Computed values

r2SCAN+rVV10 run on Ag2HgSnTe4 in I-4 finished: V/N = 33.4 Å3/atom
r2SCAN meta-GGA run on TiW3P4 in P-6m2 finished: V/N = 14.6 Å3/atom
r2SCAN meta-GGA run on Pb2Ga7 in P-31m finished: V/N = 21.7 Å3/atom
r2SCAN meta-GGA run on Ag2Sc in I4/mmm finished: V/N = 18.6 Å3/atom
r2SCAN meta-GGA run on Ta3Si2 in P4/mbm finished: V/N = 15.6 Å3/atom
r2SCAN meta-GGA run on KEuIrH6 in F-43m finished: V/N = 12.6 Å3/atom
r2SCAN meta-GGA run on Sc5GeTe4 in I4/m finished: V/N = 24.7 Å3/atom
r2SCAN meta-GGA run on Ag2PrSi2 in I4/mmm finished: V/N = 19.3 Å3/atom; vs expt.: volume = 19.15 Å³/atom (diffraction)
r2SCAN meta-GGA run on AlCu2BS4 in I-4 finished: V/N = 16.1 Å3/atom
r2SCAN meta-GGA run on LiGdSn2 in Cmcm finished: V/N = 23.7 Å3/atom
r2SCAN+rVV10 run on PdAgNaSe2 in Cmc21 finished: V/N = 20.4 Å3/atom
r2SCAN+rVV10 run on Cd3Cs2Te4 in Ibam finished: V/N = 37.9 Å3/atom; vs expt.: volume = 37.08 Å³/atom (diffraction)